Calculated properties

crystal, symmetry, system, functional, calculated bandgap energy [eV], measured
W4S5Se3, Pm, Pm order with 25% unlike pairs, SCAN, 0.91, -
cubic ordered CdSe0.75S0.25, "P-43m, #215", -, PBEsol, 0.58, -
monoclinic ordered Ge0.5Sn0.5O, "P21/m, #11", at the lattice parameters of CdSnO2, rev-vdW-DF2, 0.82, -
monoclinic GaAsP2Se6, "P21, #4", under biaxial strain of +2% in the (100) plane, PBE0@PBE, 1.73, -
cubic BaZrO3, -, -, r2SCAN, 3.72, "band gap = 5.02 eV (powder, diffuse reflectance)"
cubic BaSnO3, -, -, GW (G0W0 from PBE), 2.64, band gap = 3.1 eV (perovskite)
CaGe2SiS5, Cm, -, HSE06@PBE, 1.14, -
Mg2BiTaN4, I-4m2, -, PBE, 0.00, -